At the PBEsol level, the (100) face of CeTeCl (P4/nmm) (6.6-Å-thick slab) shows an E_vac − EF of 4.32 eV.
At the HSE06 level, a (11-20) surface slab of BaLa3 (~11 Å thick, outermost Ba replaced by Sr) shows an E_vac − EF of 2.76 eV.
According to SOGGA, the (110) face of orthorhombic iridium monosilicide (8.4-Å-thick slab) has an E_vac − EF of 4.88 eV. When IrSi (Pnma) is measured, the work function is 5.08 eV (photoemission in UHV).
According to PBEsol, the (010) face of Ru2AgCu3 (Amm2) (6.3-Å-thick slab) has an E_vac − EF of 4.65 eV.